Simulation summary

VPtSi in F-43m by MACE-MPA-0 (machine-learned potential) => V/N 16 Å³ per atom
Pd4Se3S5 in R3, +1% isotropic strain within the (10-10) plane by DFT-PBEsol => V/N 18 Å³ per atom
CdZnO2 in R3m by PBE+D3(BJ) => V/N 14 Å³ per atom
Cd2Hg3Se2Te3 in Imm2, -3% biaxial strain in the (001) plane by DFT-PBEsol => V/N 31 Å³ per atom
Pt3SSe5 in P3m1, +1% isotropic strain within the (0001) plane by rev-vdW-DF2 => V/N 20 Å³ per atom
SnGa7 in R3 by DFT-PBE => V/N 21 Å³ per atom
fluorite-type CoSi2, -1% isotropic strain within the (001) plane by DFT (LDA) => V/N 12 Å³ per atom [experiment: unstrained CoSi2 (Fm-3m): volume 12.87 Å³/atom (diffraction)]
BiSbSTe2 in Pm, +1.5% isotropic strain within the (001) plane by CHGNet 0.3.0 (machine-learned potential) (remark: doubtful: it relaxed to a cell whose proportions differ from the given one's by over 8%) => V/N 36 Å³ per atom